Simulation summary

crystal; symmetry; system; functional; remark; result; measured
Cr2Mn(10-10) surface; P-3m1; 10.2 Å film; r2SCAN; -; surface energy 3.49 J/m2; -
Cd2S3Zn(100) surface; Pmn21; 8.0 Å film; HSE03; -; computed smallest direct gap 2.708 eV; -
nickel oxide; I4/mmm; -; rev-vdW-DF2; doubtful; "shear modulus (Hill average) 51.32 GPa; Young's modulus (Hill average) 140.0 GPa; Poisson's ratio (Hill average) 0.364"; "NiO (Fm-3m): shear modulus = 90.8 GPa (at 298 K, from the elastic constants), Young's modulus = 220 GPa (298 K, fully dense); NiO (R-3m): Poisson's ratio = 0.28 (single crystal, 298 K, Voigt-Reuss-Hill average of measured pseudocubic elastic constants)"
NiAuAgIn2; P3m1; -; r2SCAN; -; density of states within about 0.4 eV of the Fermi level 0.462 states/eV per atom; -
HfZr2; P-62m; Mn_Zr defect (next to 6 Hf and 6 Zr), 1 in 24; PBEsol+DMFT; -; "largest lasting moment of a d shell in the paramagnet 3.823 μB; largest instantaneous moment of a d shell 3.942 μB"; -
BSc6Se5; C2/m; neutral Vac_Se defect (site 3 of 3), 36-atom cell, from the pure elements; PBEsol; -; formation energy 3.98 eV; -
Al5AsSb4; Imm2; -; MACE-MPA-0 (machine-learned potential); -; formation energy -0.21 eV/atom; -
CoHfRhSc(110) surface; F-43m; 6.7 Å film; HSE06; -; computed band gap 0.00 eV; -
BaO8Si2U; Cmcm; -; HSE06; -; "computed widest gap near the Fermi level 4.676 eV; computed gap between filled and empty levels 4.676 eV"; -
magnesium orthotitanate; P4122; Au_Mg defect (4-fold site), 1 in 8; vdW-DF-cx; doubtful: the moment doesn't fit the electron count, so bands are partly filled on this k-mesh; "computed widest gap near the Fermi level 2.104 eV; computed gap between filled and empty levels 0.000 eV"; -
2H-AgNiO2; P63/mmc; Cd substituting for Ag, 1 in 8; r2SCAN; -; "lattice constant a 2.940 Å; lattice constant c 12.20 Å; mean distance from the doped site to its 2 nearest neighbours 2.073 Å; change in volume per atom 0.918 %"; -
GaNb(110) surface; I41/amd; 7.7 Å film; PBEsol; -; work function 4.60 eV; -
Pd2PtSn2(100) surface; Cmc21; 8.6 Å film; LDA; -; work function 4.77 eV; -
Al3As2B3P4; Cm; -; SCAN0; -; "computed widest gap near the Fermi level 2.069 eV; computed gap between filled and empty levels 2.069 eV"; -
layered perovskite distrontium ruthenate; I4/mmm; Bi_Ru defect, 1 in 5; r²SCAN+rVV10; -; density of states within about 0.4 eV of the Fermi level 0.368 states/eV per atom; -
AlAs2In2P(100) surface; I-4m2; 6.2 Å film; r2SCAN; -; electron affinity 4.62 eV; -
Zn2SnGeAs4; I-4; (100) surface, 11.5 Å film; HSE06; -; electron affinity 4.49 eV; -
ordered Sr0.5Ca0.5I2; P2/m; Te_I defect (next to 1 Ca and 2 Sr), 1 in 16; PBEsol+D3; -; "net spin moment of the cell 1 μB; largest spin moment on one atom 0.316 μB"; -
δ′-NbN; P63/mmc; -; r²SCAN+rVV10; -; density of states within about 0.4 eV of the Fermi level 0.192 states/eV per atom; -
Ca2CoGe4Ru3; P-4m2; Os_Ru defect (site 1 of 3), 1 in 9; r2SCAN; -; "lattice constant a 4.162 Å; lattice constant c 10.15 Å; mean distance from the doped site to its 4 nearest neighbours 2.400 Å; change in volume per atom 0.094 %"; -
Co2MnMo; P4/mmm; neutral Vac_Mn defect, 32-atom cell; r²SCAN+rVV10; doubtful; "density of states within about 0.4 eV of the Fermi level 0.910 states/eV per atom; spin polarisation near the Fermi level -24.14 %; net spin moment of the cell 12.59 μB; largest spin moment on one atom 3.003 μB"; -
B3N2P(100) surface; I-4m2; 6.9 Å film; r2SCAN; -; ionization energy 4.60 eV; -
Al4NiPt2; R-3m; -; r2SCAN; -; "lattice constant a 4.193 Å; lattice constant c 20.37 Å; density 8.941 g/cm³; mean distance to the nearest neighbour 2.538 Å; shortest distance between two atoms 2.526 Å"; -
CdHgMg2S3Se; Amm2; -; optB88-vdW; -; mean electron effective mass 0.17 m_e; -